Calculations on neutral V$_{\mathrm{Se}}$ (site 3 of 5) in In$_7$GaTe$_3$Se$_5$ (P3m1, #156) (periodic cell with 48 atoms) with CAM-B3LYP (remark: doubtful: the k-mesh, or the interpolation on it, may be too coarse) yield a calculated widest gap near the Fermi level of 2.460 eV and a calculated gap between filled and empty levels of 2.460 eV. With DFT-HSE06, we obtain for S substituting for Te (next to 3 Ga) in InGa3Se4Te2 (Cm) (25% S) a calculated widest gap near the Fermi level of 1.464 eV and a calculated gap between filled and empty levels of 1.464 eV. Calculations on Lu$_2$TiSiO$_7$ (Cm, #8) with DFT-HSE06 yield a calculated widest gap near the Fermi level of 6.109 eV and a calculated gap between filled and empty levels of 6.109 eV. With HSE06+D3(BJ), we obtain for BSF (Amm2, #38) a calculated widest gap near the Fermi level of 3.583 eV and a calculated gap between filled and empty levels of 3.583 eV. Calculations on C$_{\mathrm{As}}$ (site 2 of 5) in Ga$_4$Al$_2$As$_5$Sb (P1, #1) (1/10 substitution) with DFT-HSE06 yield a calculated widest gap near the Fermi level of 0.820 eV and a calculated gap between filled and empty levels of 0.000 eV. With DFT (LDA), we obtain for P$_{\mathrm{Te}}$ (site 2 of 3) in Zn$_4$STe$_3$ (R3m, #160) (1/12 substitution) a calculated widest gap near the Fermi level of 0.527 eV and a calculated gap between filled and empty levels of 0.000 eV. Calculations on neutral V$_{\mathrm{Mg}}$ in Mg$_2$Y$_3$CrS$_8$ (R$\bar{3}$m, #166) (periodic cell with 28 atoms) with DFT-PBEsol yield a calculated widest gap near the Fermi level of 0.752 eV and a calculated gap between filled and empty levels of 0.000 eV. Calculations on Se$_{\mathrm{N}}$ (3-fold site) in P$_4$N$_6$O (Pnnm, #58) (1/24 substitution) with mTASK yield a calculated widest gap near the Fermi level of 2.586 eV and a calculated gap between filled and empty levels of 0.596 eV. Calculations on neutral V$_{\mathrm{Al}}$ in In$_3$Al$_2$Sb$_5$ (Cm, #8) (periodic cell with 30 atoms) with DFT-HSE06 yield a calculated widest gap near the Fermi level of 0.621 eV and a calculated gap between filled and empty levels of 0.000 eV. Experiment gives BaTiO3 (P4mm) a band gap of 3.2 eV. Calculations on rhombohedral barium titanate (R3m, #160) with PBEsol0 yield a calculated widest gap near the Fermi level of 4.648 eV and a calculated gap between filled and empty levels of 4.648 eV. With DD-r²SCANH, we obtain for S$_{\mathrm{O}}$ (site 2 of 2) in LuGe$_2$TaO$_8$ (I$\bar{4}$, #82) (1/16 substitution) a calculated widest gap near the Fermi level of 4.572 eV and a calculated gap between filled and empty levels of 4.572 eV. With DFT-HSE06, we obtain for Zn$_{\mathrm{Ge}}$ in beta-germanium nitride (1/18 substitution) a calculated widest gap near the Fermi level of 1.774 eV, a calculated gap between filled and empty levels of 0.000 eV, a net spin moment of the cell of 2 μB and a largest spin moment on one atom of 0.631 μB. In the lab, CsH (Fm-3m) shows a band gap of 4.4 eV (at zero pressure). Calculations on cesium hydride (P6$_3$/mmc, #194) with DD-r²SCANH yield a calculated widest gap near the Fermi level of 4.579 eV and a calculated gap between filled and empty levels of 4.579 eV. Calculations on S$_{\mathrm{As}}$ (site 1 of 4) in Ga$_2$AlBAs$_4$ (Cm, #8) (1/36 substitution) with DFT-PBEsol yield a calculated widest gap near the Fermi level of 0.569 eV and a calculated gap between filled and empty levels of 0.000 eV. With DFT-HSE06, we obtain for neutral V$_{\mathrm{Zn}}$ in Cu$_2$ZnSiSe$_2$Te$_2$ (Fmm2, #42) (periodic cell with 32 atoms) a calculated widest gap near the Fermi level of 0.809 eV and a calculated gap between filled and empty levels of 0.000 eV. With DFT (LDA), we obtain for neutral V$_{\mathrm{Se}}$ (site 1 of 2) in In$_2$TeSe (P3m1, #156) (periodic cell with 32 atoms) (remark: doubtful) a calculated widest gap near the Fermi level of 0.211 eV.